PBEsol predicts that CsNaAg2Te2 (space group P-3m1) has a cell volume per atom of 30 A^3/atom.
r2SCAN gives Mg1 P2 Sr2 (space group Cmc2₁) a cell volume per atom of 27 A^3/atom.
PBEsol gives Fe2 Pd3 Zn1 (space group P4/mmm) a cell volume per atom of 13 A^3/atom.
PBEsol gives I1 La1 O4 P2 (space group P4/mmm) a cell volume per atom of 15 A^3/atom.
Experiment gives CdIn2O4 (Fd-3m) a volume of 13.75 Å³/atom (diffraction). PBEsol gives spinel CdIn2O4 (space group Fd-3m) a cell volume per atom of 14 A^3/atom.
EAM (force field) predicts that Ni1 Pt1 (space group R3̄m) has a cell volume per atom of 13 A^3/atom.
PBEsol predicts that La1 Se1 Sn1 Y1 (space group R3m) has a cell volume per atom of 28 A^3/atom.
PET-MAD-S 1.6+D3(BJ) (machine-learned potential) gives Mg1 Se2 Te3 Zn4 (space group R3m) a cell volume per atom of 26 A^3/atom.